Compound; Symmetry; System; experiment; Theory; Lowest static frequency in the superlattice at 300 K by SCPH in a potential corrected to r2SCAN [cm⁻¹]; Static frequency of the softest mode that doubles the cell at 300 K by SCPH in a potential corrected to r2SCAN [cm⁻¹]; Static frequency of the lowest optical mode at Γ at 300 K by SCPH in a potential corrected to r2SCAN [cm⁻¹]; Anharmonicity σ, with zero-point motion, at 300 K by SCPH in a potential corrected to r2SCAN; Volume at 300 K by SCPH in a potential corrected to r2SCAN [Å³ per atom]; Vibrational free energy at 300 K by SCPH in a potential corrected to r2SCAN [meV per atom]
TiO; P-62m; temperature: 300; TiO (Fm-3m): volume = 9.11 Å³/atom (diffraction); self-consistent phonons (a learned potential corrected by r2SCAN, on DFT's structure as the potential relaxed it when warm); 105; 158; 251; 0.18; 10.37; 56.5